Computed values

| formula | symmetry | system | measured | theory | bulk modulus B [GPa] |
|---|---|---|---|---|---|
| hexagonal YGa2 | #191 | - | - | PET-OMat-S (machine-learned potential) | 67 |
| tetragonal HfZrGeSi | #123 | - | - | DFT-r2SCAN | 119 |
| Heusler ScPd2In | - | - | - | DFT-PBEsol | 137 |
| tetragonal B2NP | #115 | +0.5% uniaxial strain along [001] | - | DFT-PBEsol | 229 |
| B2 ScAg | - | - | - | DFT-PBEsol | 92 |
| wurtzite zinc sulfide | - | at 2.5 GPa | ZnS (P63mc) at ambient pressure: bulk modulus 80 GPa (energy-dispersive x-ray diffraction in a diamond anvil cell) | PET-OMAD-S (machine-learned potential) | 88 |
| monoclinic ordered Ta0.5Nb0.5Mo | #10 | - | - | DFT-PBEsol | 237 |
| tetragonal WRuN | #129 | - | - | PET-OMat-S (machine-learned potential) | 325 |
| fluorite-type AuGa2 | - | - | - | DFT-PBEsol | 87 |
| TiTaWC3 | I4mm | - | - | PET-OMat-S (machine-learned potential) | 316 |
| trigonal Zr3CN2 | #164 | - | - | PET-MAD-S 1.6 (machine-learned potential) | 215 |
| rhombohedral ordered AlSb0.5P0.5 | #166 | - | - | DFT-PBEsol | 83 |